compound, space group, case, method, remark, magnetic moment [μB/atom], experiment
FeFrF6, R-3m, -, HSE03, -, 0.38, -
stannite copper manganese tin selenide, I-42m, -1% biaxial strain in the (001) plane, HSE06 hybrid DFT, -, 0.62, -
NiAg2GeS4, I-4, -, vdW-DF2, -, 0.25, -
MnPtNi4, Cmmm, "+1.5% uniaxial strain along [100], other dimensions held", r2SCAN+rVV10, -, 1.18, -
MoSeTe, P-3m1, on the lattice of ZrSeTe, r2SCAN+rVV10, -, 0.67, -
Ir2Mn, Cmmm, +3.6% uniaxial strain along [010], DFT-LDA, -, 0.43, -
L10 NiFe, P4/mmm, "+1.5% biaxial strain in the (110) plane, other dimensions held", HSE06 hybrid DFT, doubtful: it relaxed to a cell whose proportions differ from the given one's by over 8%, 2.07, "unstrained NiFe (alloy, Fm-3m): saturation moment per atom 1.64 μB (magnetic induction)"
CoBaSiO6, P312, on the lattice of BaIrSiO6, DFT (PBEsol), -, 0.33, -
MnCoCaGe2, I-4m2, +0.5% biaxial strain in the (001) plane, r2SCAN meta-GGA, -, 0.97, -
CoTi2S3, P6322, -, HSE06 hybrid DFT, not the ground state, 0.67, -
CoCaS2O8, C2/m, -, DFT-LDA, -, 0.25, -
HfCoPt2, P4/mmm, -, r2SCAN+rVV10, -, 0.25, -